PBEsol predicts that SnSi2Ge3 (space group P3m1) (at 1 GPa) has an atomic volume of 23.2 Å³ per atom.
LDA gives InGaPAs (space group No. 160) an atomic volume of 23.8 Å³ per atom.
PBE predicts that GaAlAs2 (space group C222) has an atomic volume of 23.8 Å³ per atom.
GFN1-xTB (tight binding) predicts that boron nitride (space group No. 187) has an atomic volume of 9.3 Å³ per atom. In the lab, BN (F-43m) shows a volume of 5.91 Å³/atom (diffraction).
PBEsol+D3 predicts that In2AlN3 (space group Cmc21) has an atomic volume of 13.6 Å³ per atom.
PBE+D3(BJ) gives VPtTe4 (space group P2/m) (-2% biaxial strain in the (001) plane) an atomic volume of 24.3 Å³ per atom.
MACE-MPA-0 (machine-learned potential) gives Mg2SnGeO6 (space group No. 146) an atomic volume of 10.8 Å³ per atom.
PBE predicts that PbGe7 (space group P3m1) has an atomic volume of 26.1 Å³ per atom.
PET-OMat-S (machine-learned potential) gives Pt2Al3 (space group P-3m1) (at 8 GPa) an atomic volume of 15.5 Å³ per atom.
LDA predicts that ε-indium monoselenide (space group No. 187) (under biaxial strain of -1.6% in the (0001) plane) has an atomic volume of 27.7 Å³ per atom.
PBEsol gives ZrWN2 (space group No. 187) (+3% axial strain in the [0001] direction) an atomic volume of 11.0 Å³ per atom.
PBE gives TiMoN2 (space group P-6m2) (+0.8% biaxial strain in the (0001) plane) an atomic volume of 10.1 Å³ per atom.
rVV10 gives VNbS4 (space group No. 187) (under biaxial strain of -1.2% in the (0001) plane) an atomic volume of 18.8 Å³ per atom.
PET-OMat-S (machine-learned potential) predicts that titanium(II) sulfide (space group No. 216) has an atomic volume of 20.2 Å³ per atom. Experimentally, TiS (R-3m) has a volume of 14.86 Å³/atom (diffraction).
PBEsol predicts that AgBPb (space group No. 194) has an atomic volume of 18.8 Å³ per atom.
MACE-MPA-0+D3(BJ) (machine-learned potential) gives In4PAs3 (space group No. 25) an atomic volume of 27.9 Å³ per atom.